Simulation summary

Q: What does GW (G₀W₀@PBE) give for BiSBr (bismuth sulfobromide) (P2$_1$/m) (+0.8% biaxial strain in the (100) plane)?
A: The calculated band-gap energy is 2.22 eV.
Experimentally, unstrained BiSBr (Pnma) has an optical gap of 1.96 eV (optical absorption).

Task: estimate the r2SCANh result for Al$_3$P$_2$As (P3m1) (+1.5% uniaxial strain along [1-100]).
Answer: calculated band-gap energy 2.12 eV

Q: What does PBEsol+DMFT give for ZrTi$_2$CuCd$_2$ (I4/mmm) (on the lattice of ZrTi2CuIn2)?
A: The calculated band-gap energy is 0.00 eV.

Q: What does HSE06+D3 give for H2AsPZrO6 (P3m1)?
A: The calculated band-gap energy is 6.17 eV.

Task: estimate the HSE06 result for Cs$_2$MgPbSe$_3$S (Cm).
Answer: calculated band-gap energy 2.14 eV

Q: What does HSE06 give for NaO (sodium peroxide) (P6$_3$/mmc)?
A: The calculated band-gap energy is 3.90 eV.

Q: What does LDA give for AgBS2 (I-42d)?
A: The calculated band-gap energy is 1.87 eV.

Q: What does r2SCAN0+SOC give for K2WO2F4 (C2/m)?
A: The calculated band-gap energy is 5.32 eV.

Task: estimate the LDA result for α-germanium selenide (-0.5% biaxial strain in the (001) plane).
Answer: calculated band-gap energy 0.75 eV
Experiment gives unstrained GeSe (Pnma) a band gap of 1.13 eV (single crystal, room-temperature absorption).

Task: estimate the HSE06 result for CsRbK$_2$MgAs$_2$ (R3m).
Answer: calculated band-gap energy 0.92 eV

Task: estimate the LDA result for Fe$_2$AlV (Cmmm).
Answer: calculated band-gap energy 0.00 eV

Task: estimate the HSE06 result for Ag$_3$SnF$_7$ (Cm).
Answer: calculated band-gap energy 2.64 eV